O3 Pb1 Sn1 (space group C2/m, No. 12), (001)-plane biaxial strain: -0.75%; revPBE0; computed E_gap 3.77 eV [experiment: unstrained O3 Pb1 Sn1 (Fd-3m): band gap = 2.8 eV (powder, UV-vis diffuse reflectance)]
B1 Pd1 (space group Cmcm, No. 63); HSE06 hybrid DFT; computed E_gap 0.00 eV
Al5 Ni1 Pd1 Sr1 (space group Imm2, No. 44); HSE06 hybrid DFT; computed E_gap 0.00 eV
Ag3 Cu3 Sn2 (space group R3m, No. 160), at p = 1.5 GPa; DFT (PBEsol); computed E_gap 0.00 eV